DFT results

1. tetragonal CoLa₂O₄ (I4/mmm): GGA-PBE magnetic moment 0.25 μB per atom
2. orthorhombic GeSi (Imm2): GGA-PBE a-axis lattice constant 3.965 Å, lattice parameter b 11.88 Å, lattice parameter c 5.598 Å, ρ_calc 3.806 g/cc, mean nearest-neighbour distance 2.395 Å, d_min(Si–any atom) 2.365 Å
3. orthorhombic Cu₂In₃Sn (Amm2): PET-OMat-S (machine-learned potential) (remark: without LO-TO splitting) ω_max(Γ) 166 cm-1
4. hieratite (potassium fluorosilicate), +0.8% uniaxial strain along [001]: GGA-PBE min. optical phonon freq. at Γ (imag. as negative) 32.01 cm-1, direction-averaged optical dielectric constant 1.853, n∞ (orientational average) 1.361, refractive index difference ne − no 0.000 [experiment: unstrained K2SiF6 (Fm-3m): refractive index 1.34 (at 589 nm)]
5. tetragonal CsO₂Y (P4mm): LDA (remark: doubtful) hole effective mass (harmonic mean over directions) 1.540 m₀
6. tetragonal CFe₆Ga₂ (P4/mmm), -3.6% biaxial strain in the (100) plane: GGA-PBEsol mean atomic volume 10.5 Å³/atom
7. baddeleyite (zirconium dioxide), +0.8% biaxial strain in the (010) plane: GGA-PBEsol (remark: doubtful) conduction-band effective mass 1.70 m₀
8. luzonite AlAs₄Ga₃: GW (G0W0@PBE) theoretical smallest valence-to-conduction band gap at the same k-point 1.588 eV [experiment: Ga0.75Al0.25As (alloy, F-43m): band gap 1.81 eV (film, 300 K, direct, reflectivity)]
9. trigonal AlGaP₂ (P3m1), +1% uniaxial strain along [0001], other dimensions held: PBE+D3(BJ) hole effective mass (harmonic mean over directions) 0.320 m₀, energy difference ΔE with respect to the unstrained lattice 1.106 meV per atom, tension-positive uniaxial stress 1.797 GPa
10. α-Sn (Fd-3m): RPBE (remark: doubtful) density of electronic states g(E) within roughly 0.2 eV on either side of the Fermi level 0.071 states/eV per atom
11. rhombohedral CrNi₃ (R3̄m), -3.6% biaxial strain in the (0001) plane, other dimensions held: GGA-PBEsol magnetic moment 0.25 μB per atom
12. rhombohedral Cu₃Ni₃Sn₂ (R3̄m), at 10 GPa: GGA-PBE ΔV/V0 -6.078 %
13. Si5GeN8 (Cc), +6.75% shear strain between [001] and [010]: AM05 conduction-band effective mass 0.53 m₀
14. trigonal InN₂Sc (P3m1), P3m1 order with 12% unlike pairs: LDA ρ_calc 5.580 g/cc, mean nearest-neighbour distance 2.094 Å, a-axis lattice constant 3.595 Å, lattice parameter c 19.97 Å
15. rhombohedral AgCrTe₂ (R3m), +3% biaxial strain in the (0001) plane: LDA min. optical phonon freq. at Γ (imag. as negative) 60.93 cm-1
16. orthorhombic Ir₂NbO₈Ru (Cmm2), +1% biaxial strain in the (001) plane, other dimensions held: GGA-PBEsol mean nearest-neighbour distance 1.983 Å, shortest Ir–neighbor distance in the first coordination shell 1.984 Å, longest Ir–X distance (X = first-shell neighbor) 2.081 Å
17. ε-indium monoselenide (P6̄m2), -2% biaxial strain in the (0001) plane: PBE+D3(BJ) mean atomic volume 28.3 Å³/atom
18. Zr4S5Se3, sheet: r²SCAN IP 6.24 eV
19. tetragonal O₇RuSr₃Zr (I4mm): SevenNet-l3i5 (machine-learned potential) compression modulus 134 GPa
20. antimony sulfide, two-dimensional crystal: PBEsol+D3 min. optical phonon freq. at Γ (imag. as negative) 58.40 cm-1
21. monoclinic GeHfO₇Y₂ (Cm), at 7.5 GPa: LDA theoretical smallest valence-to-conduction band gap at the same k-point 2.509 eV
22. Ba5P4 (Pnma), +0.8% uniaxial strain along [001]: GGA-PBEsol (remark: doubtful) conduction-band effective mass 1.55 m₀
23. monoclinic AsBi₃SSe₂ (Cm), at 8 GPa: GGA-PBEsol density of electronic states g(E) within roughly 0.2 eV on either side of the Fermi level 0.485 states/eV per atom
24. monoclinic MnO₂S₂V (Pm): GGA-PBEsol theoretical bandgap 0.00 eV
25. monoclinic Mo₆TaW (Pm), -0.5% biaxial strain in the (001) plane: GGA-PBEsol a-axis lattice constant 2.719 Å, lattice parameter b 4.436 Å, lattice parameter c 10.37 Å, ρ_calc 12.54 g/cc, mean nearest-neighbour distance 2.704 Å, shortest Ta–neighbor distance in the first coordination shell 2.719 Å
26. monoclinic As₂GaIn₃P₂ (Cm), +0.8% biaxial strain in the (010) plane: GGA-PBE mean atomic volume 26.8 Å³/atom
27. zinc-blende AlP (F-43m), -3% uniaxial strain along [110]: GGA-PBEsol static dielectric constant ε0 10.4 [experiment: unstrained AlP (F-43m): static permittivity 9.8 (compilation)]
28. ZrSSe, sheet, on the lattice of SnSSe: GGA-PBEsol conduction band minimum below the vacuum level 5.33 eV
29. BaNiSe2 (R-3m), +1% biaxial strain in the (0001) plane: GGA-PBEsol strain component in the direction normal to (0001) -1.015 %
30. PtS₄Sn, two-dimensional crystal, +3% uniaxial strain along a shortest lattice vector, other dimensions held: BLYP conduction-band effective mass 0.63 m₀
31. Ni2In-type calcium hydride: PET-OMat-S (machine-learned potential) mean atomic volume 11.2 Å³/atom [experiment: CaH2 (Pnma): volume 11.98 Å³/atom (diffraction)]
32. tetragonal Se₅Sn₄Zn (I4/mmm): MACE-MPA-0 (machine-learned potential) (remark: without LO-TO splitting) ω_max(Γ) 214 cm-1